1. Cd1 Ge1 Hf1 Mg1 O6 (space group R3): DFT-PBEsol electron band mass 0.33 mₑ
2. Cu1 Ga1 O2 (space group P4mm): r²SCAN+D3(BJ) average DOS within approximately ±0.2 eV of the Fermi level 0.340 states/eV per atom, mean Fermi velocity ⟨vF⟩ 5.383 10⁵ m/s
3. As5 Sb1 Se2 Te7 (space group P3m1): HSEsol computed energy gap 0.20 eV
4. Cd1 S5 Zn4 (space group I-4m2): DFT-PBE θD from elastic constants 289.2 K
5. SnBi4Te7 (space group P-3m1), -1.5% biaxial strain in the (0001) plane: rev-vdW-DF2 lattice constant a 4.372 angstrom, length of lattice vector c 24.55 angstrom, ρ 7.553 g/cm3, mean nearest-neighbor separation 3.111 angstrom, shortest Bi–neighbor distance in the first coordination shell 3.073 angstrom, longest center-to-vertex distance in the Bi coordination polyhedron 3.269 angstrom; vs observed: unstrained SnBi4Te7 (P-3m1): a = 4.404, c = 24.067 Å (powder X-ray diffraction)
6. Ge1 Si3 (space group Pmn2_1), -0.75% biaxial strain in the (001) plane: GFN1-xTB (tight binding) (remark: without LO-TO splitting) highest phonon wavenumber at q = 0 (without LO–TO splitting) 446 cm⁻¹; vs observed: Si0.75Ge0.25 (diamond-type random alloy, Fd-3m): highest zone-centre phonon 502 cm⁻¹ (film, 300 K, Raman scattering)
7. Al3 N1 Sb2 (space group P3m1), -3.6% biaxial strain in the (0001) plane, other dimensions held: r²SCAN+rVV10 (remark: doubtful) density of states at the Fermi level 0.332 states/eV per atom
8. C4 Ti5 W3 (space group R3m), -1% biaxial strain in the (0001) plane: DFT-PBEsol computed energy gap 0.00 eV
9. Ag1 In1 O1 (space group Pma2), -1.6% uniaxial strain along [010]: rev-vdW-DF2 longest center-to-vertex distance in the In coordination polyhedron 2.179 angstrom, mean strain normal to the load axis 0.772 %
10. Cu2 O7 Ta2 (space group C2): DFT-PBE computed min. direct gap 1.032 eV
11. Mg6CdZnO8 (space group P4/mmm), +2% uniaxial strain along [001]: DFT-PBEsol (remark: doubtful) mh* (harmonic average over directions) 0.623 mₑ
12. Si3C5 (space group P-43m): DFT-PBE (remark: without LO-TO splitting) highest phonon wavenumber at q = 0 (without LO–TO splitting) 892 cm⁻¹
13. CuAlSSe (space group Cc): PET-MAD-S 1.6+D3(BJ) (machine-learned potential) modulus of rigidity (Hill average) 31.00 GPa, Young's modulus (Voigt–Reuss–Hill average) 82.11 GPa, ν_VRH 0.325, polycrystalline longitudinal sound velocity 5.280 km s⁻¹, transverse acoustic velocity vT in polycrystalline form 2.691 km s⁻¹, θD from elastic constants 333.3 K
14. Al3 Co2 Cu3 (space group P-6m2): SevenNet-l3i5 (machine-learned potential) elastic tensor component C44 34.10 GPa
15. Ge1 O4 Sn1 (space group Pnc2), +3% biaxial strain in the (001) plane: DFT-r2SCAN (remark: doubtful) mh* (harmonic average over directions) 1.800 mₑ, elastic strain energy 22.37 meV atom⁻¹
16. As1 Mg3 P1 (space group Cmme), -2.4% uniaxial strain along [001]: DFT-PBEsol computed energy gap 0.51 eV
17. In4 S1 Se3 (space group P3m1): HSE06@PBE computed min. direct gap 1.110 eV
18. Mg6 Se1 Te7 Zn2 (space group Imm2), -2.25% biaxial strain in the (001) plane, other dimensions held: DFT-PBEsol electron band mass 0.71 mₑ
19. Cd1 O2 Sn1 (space group P4mm), at 0.5 GPa: SevenNet-0+D3(BJ) (machine-learned potential) atomic volume 15.4 Å³ per atom
20. Ag1 Al1 (space group P-6m2), +0.8% uniaxial strain along [0001]: SCAN average DOS within approximately ±0.2 eV of the Fermi level 0.246 states/eV per atom, mean Fermi velocity ⟨vF⟩ 10.11 10⁵ m/s
21. Ir2 Pt1 Si4 Ti1 (space group Pm), -1.5% uniaxial strain along [001]: DFT-PBEsol atomic volume 14.7 Å³ per atom
22. Cl4 Mg1 Zn1 (space group C2/m), +2.4% biaxial strain in the (100) plane: PBE+D3(BJ) longest center-to-vertex distance in the Mg coordination polyhedron 2.524 angstrom, (100) out-of-plane strain -1.576 %
23. Ruddlesden-Popper Sr2MnO4: PBE+U magnetic moment 0.00 Bohr magnetons per atom
24. Al1 Ga1 In3 P5 (space group Imm2), +1.8% shear strain between [100] and [010]: AM05 mh* (harmonic average over directions) 0.206 mₑ